{"compound": "Li2BiNbO6", "space_group": "R-3", "method": "DFT-PBEsol", "remark": "without LO-TO splitting", "highest phonon wavenumber at q = 0 (without LO–TO splitting) [1/cm]": 752}
{"compound": "Sb2Te3 (antimony(III) telluride)", "space_group": "R-3m", "method": "CHGNet 0.3.0+D3(BJ) (machine-learned potential)", "remark": "without LO-TO splitting", "highest phonon wavenumber at q = 0 (without LO–TO splitting) [1/cm]": 124, "experiment": "highest zone-centre phonon = 165 cm⁻¹ (rhombohedral, Raman spectroscopy)"}
{"compound": "MoTiB2", "space_group": "I41md", "method": "SevenNet-0 (machine-learned potential)", "remark": "without LO-TO splitting", "highest phonon wavenumber at q = 0 (without LO–TO splitting) [1/cm]": 698}
{"compound": "ordered MnSe0.5Te0.5", "space_group": "P-6m2", "method": "PET-OMat-S (machine-learned potential)", "remark": "without LO-TO splitting", "highest phonon wavenumber at q = 0 (without LO–TO splitting) [1/cm]": 161}
{"compound": "BaMnO2", "space_group": "R-3m", "method": "PET-OMat-S (machine-learned potential)", "remark": "without LO-TO splitting", "highest phonon wavenumber at q = 0 (without LO–TO splitting) [1/cm]": 415}
{"compound": "ordered InTe0.5Se0.5", "space_group": "R3m", "method": "rev-vdW-DF2", "remark": "without LO-TO splitting", "highest phonon wavenumber at q = 0 (without LO–TO splitting) [1/cm]": 204}
{"compound": "AlB2-type TaB2", "space_group": "P6/mmm", "system": "+1.5% biaxial strain in the (0001) plane, other dimensions held", "method": "DFT-PBE", "remark": "without LO-TO splitting", "highest phonon wavenumber at q = 0 (without LO–TO splitting) [1/cm]": 738}
{"compound": "NaVP2S7", "space_group": "C2", "method": "PET-OMat-S (machine-learned potential)", "remark": "without LO-TO splitting", "highest phonon wavenumber at q = 0 (without LO–TO splitting) [1/cm]": 565}
{"compound": "ZrPdS4", "space_group": "P2/m", "method": "DFT (LDA)", "remark": "without LO-TO splitting", "highest phonon wavenumber at q = 0 (without LO–TO splitting) [1/cm]": 337}
{"compound": "anti-CdCl2-type caesium oxide", "system": "biaxial ε∥ = +2.4%, (0001) plane", "method": "PET-MAD-S 1.6 (machine-learned potential)", "remark": "doubtful: it relaxed to a cell whose proportions differ from the given one's by over 8%; without LO-TO splitting", "highest phonon wavenumber at q = 0 (without LO–TO splitting) [1/cm]": 256}
{"compound": "InGa2B2As5", "space_group": "I-4m2", "method": "PET-MAD-S 1.6 (machine-learned potential)", "remark": "without LO-TO splitting", "highest phonon wavenumber at q = 0 (without LO–TO splitting) [1/cm]": 589}
{"compound": "ordered Sn0.75Si0.25C", "space_group": "P-43m", "system": "biaxial ε∥ = -0.8%, (001) plane", "method": "DFT (LDA)", "remark": "without LO-TO splitting", "highest phonon wavenumber at q = 0 (without LO–TO splitting) [1/cm]": 715}